Simulation summary

Sr2Sn2As3Cl3 (Cm) by MACE-MPA-0 (machine-learned potential) => mean atomic volume 29.8 A^3/atom
wurtzite CdO (P63mc) by MACE-MPA-0+D3(BJ) (machine-learned potential) => mean atomic volume 16.6 A^3/atom [experiment: CdO (Fm-3m): volume = 12.94 Å³/atom (diffraction)]
AgAl2NbCo8 (P3m1, no. 156) by PET-OMat-S (machine-learned potential) => enthalpy of formation -0.09 eV atom⁻¹
PtPd2NiSi4 (Pm), +2% uniaxial strain along [100], other dimensions held by GGA-PBEsol => calculated band-gap energy 0.00 eV
In2BPSb2 (C2/m, no. 12) by PET-MAD-S 1.6 (machine-learned potential) (remark: without LO-TO splitting) => highest optical phonon frequency at Γ 1021 1/cm
NbReS3Se (P3m1, no. 156) by PBE+D3(BJ) => density of states N(E) averaged over approximately EF ± 0.2 eV 0.757 states/eV per atom
LiAg2Sn (Fm-3m, no. 225), cell parameters taken from LiPd2Sn by GGA-PBEsol => density of states N(E) averaged over approximately EF ± 0.2 eV 0.203 states/eV per atom, ⟨vF⟩ 13.26 10⁵ m/s
cubic CsHgCl3 (Pm-3m, no. 221) by GGA-PBE => enthalpy of formation -1.19 eV atom⁻¹
BeCdZnTe3 (P3m1) by RPBE+D3 => electron band mass 0.11 m₀
WP (Fm-3m) by GGA-PBEsol => mean atomic volume 14.9 A^3/atom [experiment: WP (Pnma): volume = 14.39 Å³/atom (diffraction)]
Ru2Cl5Br (Amm2, no. 38), +3% biaxial strain parallel to (001) by PBE+D3(BJ) => density of states N(E) averaged over approximately EF ± 0.2 eV 0.809 states/eV per atom, mean in-plane stress (negative in compression) 1.815 GPa
La2NiHfO6 (P4/mmm, no. 123) by GGA-PBE => density of states N(E) averaged over approximately EF ± 0.2 eV 0.193 states/eV per atom, maximum local spin moment 0.000 Bohr magnetons, spin polarization ratio near the Fermi energy 17.80 %
NaLaHf2O6 (Pmm2, no. 25) by GGA-PBE (remark: doubtful) => direction-averaged hole mass mh (harmonic mean) 1.609 m₀
SnSi2Ge3 (Imm2, no. 44), -2.4% biaxial strain parallel to (001) by GFN1-xTB (tight binding) => elastic strain energy 9.463 meV atom⁻¹, mean in-plane stress (negative in compression) -2.641 GPa
CdZnSSe (P3m1, no. 156) by PET-OMat-S (machine-learned potential) => modulus of rigidity (Hill average) 20.77 GPa, VRH-averaged elastic modulus E 55.02 GPa, C11 76.34 GPa, C12 38.99 GPa, C13 34.67 GPa, C33 104.6 GPa
Ba2PbHfO6 (Fm-3m, no. 225) by GGA-PBE => calculated band-gap energy 2.06 eV
Sr2RuNbO6 (I4/m, no. 87), -1% axial strain in the [110] direction by GGA-PBEsol => mean atomic volume 12.3 A^3/atom
bcc Sb by r²SCAN (remark: doubtful) => ⟨vF⟩ 14.81 10⁵ m/s, E − E(Pm-3m) 276.9 meV atom⁻¹
MgZnF4 (I41/amd, no. 141), cell parameters taken from CdZnF4 by HSE06@PBE => calculated band-gap energy 5.73 eV
Mg4S2SeTe (Imma), Imma order with 62% unlike pairs by GGA-PBEsol => electron band mass 0.27 m₀
HfTiVN3 (P3m1) by PET-OMat-S (machine-learned potential) => modulus of rigidity (Hill average) 137.8 GPa, VRH-averaged elastic modulus E 346.6 GPa, C11 391.9 GPa, C12 133.3 GPa, C13 169.8 GPa, C33 415.7 GPa
SbBPAs (R3m, no. 160) by HSEsol+SOC => calculated band-gap energy 0.00 eV
LiLaO2 (C2/m, no. 12) by GGA-PBEsol => calculated band-gap energy 3.11 eV
LaYAl2O6 (R32, no. 155) by LAK => electron band mass 1.23 m₀